Simulation summary

* Ni3Zn3In2 in Pmm2: vdW-DF-cx volume per atom 14.3 Å³/atom
* ordered AlP0.25Sb0.25As0.5 in I-4, biaxial ε∥ = +0.8%, (001) plane: PBEsol (remark: doubtful) one-third of the trace of the high-frequency dielectric tensor 10.10, isotropically averaged refractive index n(λ → ∞) 3.178
* NiAs-type NiSe, ε_biax = +2% in the (11-20) plane, all other strains zero: LDA density of electronic states g(E) within roughly 0.2 eV on either side of the Fermi level 0.628 states/eV per atom, strain-induced change in total energy 10.43 meV atom⁻¹, ⟨σ∥⟩ (tension positive) 5.801 GPa
* TiS2, sheet: PBE E_vac − E_CBM 5.72 eV
* orthorhombic SiSe2 in Ibam, ε_biax = +1.5% in the (001) plane, all other strains zero: r2SCAN+D3(BJ) harmonic mean of the directional hole effective masses 1.402 m_0, strain-induced change in total energy 0.783 meV atom⁻¹, ⟨σ∥⟩ (tension positive) 0.337 GPa
* Sr2CuO3 in Immm: PBEsol cell length a 3.484 Å, unit-cell parameter b 3.913 Å, cell parameter along the c axis 12.49 Å, crystallographic density Dx 5.592 g/cm^3, mean nearest-neighbour distance 2.119 Å; vs observed: a = 12.72, b = 3.904, c = 3.496 Å (orthorhombic chain cuprate, powder X-ray diffraction, on the paper's own axes)
* cubic perovskite YAlO3: PBEsol harmonic mean of the directional hole effective masses 0.723 m_0, shear modulus (VRH average) 148.2 GPa, E_VRH 362.0 GPa, C11 404.8 GPa, C12 122.0 GPa
* NbAl in Cmmm: WC volume per atom 16.5 Å³/atom
* Gd3Ni13C2 in P6/mmm: PBE+U magnetic moment per atom 1.06 μB/atom
* Sn3As4 in P63/m: PBE ΔHf 0.17 eV/atom
* Hf2ZrSiO8 in Pmm2: MACE-MPA-0 (machine-learned potential) volume per atom 11.0 Å³/atom
* Heusler TiFe2Sn in Fm-3m, +1% biaxial strain in the (001) plane: PBE volume per atom 13.9 Å³/atom; vs observed: unstrained TiFe2Sn (Fm-3m): volume 13.96 Å³/atom (diffraction)
* Ni3Al4 in C2/m: PBEsol cell length a 11.29 Å, unit-cell parameter b 3.841 Å, cell parameter along the c axis 4.751 Å, crystallographic density Dx 4.806 g/cm^3, mean nearest-neighbour distance 2.392 Å, cell angle beta (conventional cell) 107.7 deg
* PbSi3Ge4 in Amm2: AM05 calculated bandgap 0.00 eV
* Fe2Co3Ni3 in P4mm, biaxial ε∥ = +1.5%, (001) plane: PBEsol magnetic moment per atom 1.49 μB/atom
* WMo5C6 in Amm2, -1% axial strain in the [001] direction: PBEsol density of electronic states g(E) within roughly 0.4 eV on either side of the Fermi level 0.211 states/eV per atom, strain-induced change in total energy 1.850 meV atom⁻¹, uniaxial stress (tension positive) -5.828 GPa
* Mg2SeSO8 in Amm2: mBJ harmonic mean of the directional hole effective masses 2.622 m_0
* InCuOTe in Pmm2, on the lattice of ScCuOTe: PBE+U (remark: doubtful) density of electronic states g(E) within roughly 0.2 eV on either side of the Fermi level 0.234 states/eV per atom
* NbReSSe3 in P3m1: LDA (VWN) calculated bandgap 0.00 eV
* AlCu in P-6m2, biaxial ε∥ = +1.6%, (0001) plane: vdW-DF2 (remark: without LO-TO splitting) top zone-centre optical mode 277 cm⁻¹
* Ta3Ti2V2C7 in R-3m: PBEsol volume per atom 10.0 Å³/atom
* cubic SrTiO3 in Pm-3m, +1.6% uniaxial strain along [111], other dimensions held: PBEsol strain-induced change in total energy 2.833 meV atom⁻¹, uniaxial stress (tension positive) 5.166 GPa
* Pb2ZrTiO6 in Amm2: LDA harmonic mean of the directional hole effective masses 0.562 m_0
* ordered ReS1.5Te0.5 in P3m1: r2SCAN density of electronic states g(E) within roughly 0.2 eV on either side of the Fermi level 0.584 states/eV per atom, spin polarisation in the vicinity of the Fermi level 4.61 %, maximum local spin moment 0.681 μB